Simulation summary

rigid-ion Morse (force field) run on Ca2O6SnZr (Pmm2) finished: volume = 13.6 Å³/atom
rigid-ion Morse (force field) run on rutile germanium(IV) oxide (P42/mnm), uniaxial strain ∥ [001]: +2% finished: volume = 9.5 Å³/atom; vs measured: unstrained GeO2 (P42/mnm): volume = 9.21 Å³/atom (diffraction)